DFT results

Crystal & Symmetry & Case & measured & Functional & Calculated electronic band gap [eV] \\
\hline
SnZnCu₂S₃Se & P1, no. 1 & ordered, space group P1, 50% unlike pairs & - & PBE0 & 1.93 \\
wurtzite InP & P63mc & - & InP (P63mc): band gap 1.42 eV (nanostructure, 300 K, photoluminescence) & PBEsol & 0.63 \\
Al2Ga2P3As & Pm & - & - & GW (G₀W₀@PBE) & 1.93 \\
NiCo₂FeB₄ & Pm, no. 6 & under an applied pressure of 16 GPa & - & PBE & 0.00 \\
Al₃YO₆ & R3, no. 146 & - & - & LDA & 5.04 \\
Cs2Sn2Cl3I3 & Pmmm & - & - & PBE & 0.33 \\
sodium niobate & R3m, no. 160 & - & NaNbO3 (perovskite, Pbcm): band gap 3.3 eV & GW (G₀W₀@PBE) & 3.84 \\
MgNiTi2O6 & R3 & - & - & HSE06 & 4.32 \\
ordered Al₀.₅Ga₀.₅F₃ & R3̄, no. 148 & (0001) in-plane biaxial strain of +1.5% & - & PBE+D3 & 5.66 \\
Sn₃VS₈ & - & freestanding sheet & - & PBE & 0.00 \\
ordered In₀.₅Ga₀.₅Se & - & freestanding sheet, biaxial strain ε∥ = +2% & - & PBEsol & 1.34 \\
ordered Hf₀.₅Zr₀.₅O₂ & P2₁/m, no. 11 & - & - & HSE06@PBE & 6.27 \\